[MACE-MPA-0 (machine-learned potential)] RuIr3O8 in Cmmm, Sb substituting for Ir (site 2 of 2), 1 in 6: energy of substitution = -1.36 eV
[DFT (PBE)] AlBN₂ (11-20) in R3m, 4.3 Å film: surface energy γ = 1.57 J/m^2
[WC] α-germanium(II) selenide, isolated sheet, 1 layer: electron affinity (EA) = 3.54 eV [measured: GeSe (Pnma): electron affinity 4.27 eV (ionisation energy less the band gap)]
[DFT (PBEsol)] AlPtMo₆ in Pm-3, neutral aluminum-on-platinum antisite, 32-atom cell: mean outward NN displacement Δr around the defect = -0.007 Å, maximum displacement of a host atom from its unrelaxed position = 0.008 Å
[PBE+D3(BJ)] InSb₂S₄Cl in C2/m, isolated sheet, 1 layer: electron affinity (EA) = 4.41 eV
[DFT (PBE)] Ga₃ScMg₂O₈ in Cm, aluminum-for-gallium substitution (site 3 of 3), 1 in 6: lattice parameter along the a axis = 17.02 Å, unit cell dimension b = 3.270 Å, lattice parameter c = 5.665 Å, mean dopant–neighbour distance over the 5 closest atoms = 1.865 Å, relative variation of the volume per atom = -1.317 %
[DFT-LDA] In2GaP3 in Imm2, (100) surface, 8.0 Å film: valence band maximum below the vacuum level = 5.41 eV
[r2SCAN+SOC] SnPtSe4 in P2/m, sheet, 1 layer: electron affinity (EA) = 4.77 eV
[DFT-LDA] GaB₂As₃ in P3m1, cadmium-for-boron substitution (site 1 of 4), 1 in 16 (remark: doubtful: it includes the strain energy of another functional's geometry): energy of substitution = 0.93 eV
[DFT (PBE)] NbTaTiC₃ in P3m1, hafnium-for-titanium substitution, 1 in 4: lattice parameter along the a axis = 3.156 Å, lattice parameter c = 7.727 Å, mean dopant–neighbour distance over the 6 closest atoms = 2.257 Å, relative variation of the volume per atom = 1.785 %
[DFT (PBE)] Al3PAs2 in I-4m2: calculated band gap = 1.49 eV
[DFT-LDA] NbNi3 in Pmmn: atomic volume = 11.6 A^3/atom [measured: volume 12.44 Å³/atom (diffraction)]
[r2SCAN+D4] Hg₂La (11-20) in P6/mmm, 12.5 Å film: density of states within about 0.2 eV of the Fermi energy = 0.822 states/eV per atom
[DFT-LDA] ordered SnSe₀.₅Te₀.₅ (11-20) in R-3m, 6.5 Å film (remark: doubtful: it includes the strain energy of another functional's geometry): surface energy γ = 0.59 J/m^2
[HSE06@PBE] Pb₃SSeTe in I4mm: calculated lowest direct bandgap = 0.499 eV
[DFT-LDA] WSSe in P-3m1, isolated sheet, 1 layer: calculated band gap = 1.77 eV [measured: WSSe (P3m1): optical gap 1.9 eV (film, 1 layer, 0 K, photoluminescence)]
[DFT-LDA] Ni2GeSi in Pmc21, (010) surface, 17.2 Å film: electron work function = 4.47 eV
[PET-MAD-S 1.6 (machine-learned potential)] CSi₃ in Fmm2, neutral silicon vacancy (next to 1 C), 32-atom cell, C-rich: E_form = 0.73 eV
[DFT (PBE)] MoV₃Ti₄N₄ in Pmm2, sulfur-for-nitrogen substitution (site 2 of 4), 25% S: density of states within about 0.4 eV of the Fermi energy = 0.805 states/eV per atom
[rev-vdW-DF2] PbCdSnTe3 in P3m1, neutral Sn-on-Te antisite (next to 3 Pb and 3 Sn), 24-atom cell: density of states within about 0.4 eV of the Fermi energy = 0.333 states/eV per atom
[PBEsol+D3(BJ)] rhombohedral elemental bismuth (0001) in R-3m, 15.5 Å film: calculated band gap = 0.00 eV [measured: bulk Bi (R-3m): smallest direct gap 0.01 eV (0 K, L-point gap of a semimetal, indirect band overlap)]
[DFT (PBEsol)] Cs₂NF in Imm2: lowest Γ-point phonon frequency excluding acoustic modes (imaginary reported as negative) = -140.1 cm-1
[DFT (PBE)] PtTiSi₂, (010)-cut slab, about 13 Å thick (on the ordered crystal's own axes), with Pd for the outermost Pt: electron work function = 4.47 eV
[PET-OMat-S (machine-learned potential)] ordered AlAs₀.₅Sb₀.₅ in P3m1: atomic volume = 26.8 A^3/atom
[DFT (PBEsol)] chalcopyrite BeSiAs₂: calculated lowest direct bandgap = 0.897 eV
[PET-MAD-S 1.6 (machine-learned potential)] Nb₂TaC₃ (10-10) in P-3m1, 11.0 Å film: surface energy γ = 3.48 J/m^2
[DFT (PBE)] Li2SrHfGe2 in P-62m, As substituting for Ge (next to 6 Li), 1 in 12: calculated HOMO-LUMO energy gap ΔE_HL = 0.000 eV
[DFT-LDA] rocksalt lanthanum monoselenide in Fm-3m, nitrogen-for-selenium substitution, 1 in 16: lattice parameter along the a axis = 5.944 Å, mean dopant–neighbour distance over the 6 closest atoms = 2.668 Å, relative variation of the volume per atom = -1.943 %
[DFT (PBE)] InCuNi (11-20) in P3m1, 4.2 Å film: surface energy γ = 0.94 J/m^2
[rev-vdW-DF2] ordered Hf₀.₅Zr₀.₅N (001) in I4₁/amd, 6.8 Å film: density of states within about 0.2 eV of the Fermi energy = 0.403 states/eV per atom
[MACE-MPA-0 (machine-learned potential)] TaNb3 in Fm-3m, (110) surface, 9.3 Å film: surface energy γ = 2.07 J/m^2
[DFT (PBEsol)] K₂PdBr₄ (dipotassium tetrabromopalladate) in P4/mmm, selenium-for-bromine substitution, 1 in 16: net spin magnetization integrated over the cell = 1 Bohr magnetons, highest spin magnetic moment among all atomic sites = 0.381 Bohr magnetons